{"compound": "CoRuTa", "space_group": "P63/mmc", "system": "+3% uniaxial strain parallel to [0001]", "method": "MACE-MPA-0 (machine-learned potential)", "V/N [Å³/atom]": 14.3}
{"compound": "PtSe6SnV", "space_group": "Cm", "method": "r²SCAN+D3(BJ)", "V/N [Å³/atom]": 22.4}
{"compound": "MgPbF6", "space_group": "Fm-3m", "experiment": "MgPbF6 (R-3): volume = 13.88 Å³/atom (diffraction)", "method": "PET-MAD-S 1.6 (machine-learned potential)", "V/N [Å³/atom]": 16.5}
{"compound": "Zr2Al3", "space_group": "P4/m", "method": "r²SCAN-L", "V/N [Å³/atom]": 18.4}